Computed values

| Formula | Symmetry | Case | Method | Remark | Result | observed |
|---|---|---|---|---|---|---|
| Zn₃Hg₄Se₂Te₅ | R3m, no. 160 | (112̄0)-plane biaxial strain: +2.4% | PET-OMAD-S (machine-learned potential) | without LO-TO splitting | highest optical phonon frequency at Γ 202 1/cm | - |
| PtPdBa₂Te₂ | Pc, no. 7 | - | DFT (PBEsol) | - | ΔH_f -1.16 eV atom⁻¹ | - |
| NbTaMoC₃ | P3̄m1, no. 164 | - | PET-OMat-S (machine-learned potential) | - | ΔH_f -0.35 eV atom⁻¹ | - |
| A15 V3Sb | Pm-3n | - | DFT-LDA | - | atomic volume 14.1 Å3/atom | volume 15.07 Å³/atom (diffraction) |
| K2Mg2PBi | P4mm | - | PET-MAD-S 1.6 (machine-learned potential) | without LO-TO splitting | highest optical phonon frequency at Γ 299 1/cm | - |
| Zn₃MgSe₂STe | Pm, no. 6 | - | r2SCAN+D3(BJ) | doubtful: it includes the strain energy of another functional's geometry | ΔH_f -0.93 eV atom⁻¹ | - |
| La2Bi2O4SeS | Pm | - | MACE-MPA-0 (machine-learned potential) | - | atomic volume 21.1 Å3/atom | - |
| InHgBi2Sb2 | Pm | - | DFT (PBEsol) | - | minimum optical phonon frequency ω_min at the Γ point (imaginary modes negative) 23.87 1/cm | - |
| Ga2AlAs3 | I-4m2 | - | DFT (PBEsol) | - | calculated band gap 0.83 eV | - |
| MgAuCuGa | F-43m | - | HSE06 hybrid DFT | - | D(E) averaged from about 0.2 eV below to about 0.2 eV above E_F 0.176 states/eV per atom; Fermi-surface average of v_F 15.73 10⁵ m/s; G_VRH 23.55 GPa; modulus of elasticity (Hill average) 65.31 GPa; elastic stiffness c11 104.7 GPa; elastic stiffness c12 91.47 GPa | - |
| Ag₂RuZr | P4/mmm, no. 123 | - | vdW-DF-cx | - | D(E) averaged from about 0.2 eV below to about 0.2 eV above E_F 0.155 states/eV per atom | - |
| Si₆CSn₄Ge | P1, no. 1 | - | N12 | doubtful: it includes the strain energy of another functional's geometry | E_mix (ref. Si₆CGe₅ and Si₆CSn₅, both C2) 22.91 meV per atom | - |
| Ga₃RuCaLi | R3m, no. 160 | (0001)-plane biaxial strain: -0.75% | r2SCAN+SOC | - | calculated band gap 0.00 eV | - |
| TaNbV2Al2 | Imm2 | - | PBEsol+DMFT | - | long-time d-shell moment in the paramagnet (maximum over sites) 0.263 μB; largest equal-time local magnetic moment of any d shell 1.898 μB; quasiparticle mass enhancement 1.198 | - |
| Sn₃SSe₅ | P3m1, no. 156 | - | HSE06+D3(BJ) | - | electron band mass 0.29 m_0 | - |
| RhIrW₂ | Cmmm, no. 65 | - | BEEF-vdW | - | D(E) averaged from about 0.2 eV below to about 0.2 eV above E_F 0.493 states/eV per atom; ħω_p (directional average) 7.037 eV; ρ × λ (directional average) 8.023 10⁻¹⁶ Ω m² | - |
| Sr3Ti2SnO9 | P-3m1 | -3.6% uniaxial strain along [11-20] | G0W0+BSE | - | binding energy of the first direct exciton 0.580 eV; energy of the first bright exciton 4.121 eV; index of refraction n at a wavelength of 589 nm accounting for electron-hole attraction 2.265 | - |
| MgCd5S2Te4 | P3m1 | - | evGW0@PBEsol | - | calculated minimum direct band gap 0.918 eV | - |
| Cd₂SrAs₂O₈ | R3̄, no. 148 | - | r2SCAN meta-GGA | - | ρ_calc 5.912 g/cm3; average nearest-neighbor distance ⟨d_NN⟩ 1.854 Å; cell length a 5.373 Å; lattice parameter c 19.89 Å; avg. distance from Cd to its 6 NNs 2.374 Å | - |
| Ag₃Sb | Pmmn, no. 59 | (010)-plane biaxial strain: +0.75% | HSE06 hybrid DFT | - | atomic volume 19.8 Å3/atom | unstrained Ag3Sb (Pmmn): volume 19.03 Å³/atom (diffraction) |
| Cu₃Pt | Pm3̄m, no. 221 | at 3 GPa | SCAN | - | D(E) averaged from about 0.2 eV below to about 0.2 eV above E_F 0.480 states/eV per atom | - |
| GaS | Fmm2, no. 42 | - | SevenNet-l3i5+D3(BJ) (machine-learned potential) | without LO-TO splitting | highest optical phonon frequency at Γ 332 1/cm | GaS (layered hexagonal, P63/mmc): highest zone-centre phonon 359 cm⁻¹ (Raman spectroscopy) |
| ReRb₂CsO₄ | I4̄, no. 82 | (001)-plane biaxial strain: +1.6% | DFT-LDA | - | calculated minimum direct band gap 1.967 eV | - |
| ZnLiPt | I4mm, no. 107 | - | r2SCAN meta-GGA | - | ρ_calc 11.12 g/cm3; average nearest-neighbor distance ⟨d_NN⟩ 2.576 Å; cell length a 3.077 Å; lattice parameter c 8.436 Å; average Li-site bond length (12 nearest neighbors) 2.706 Å | - |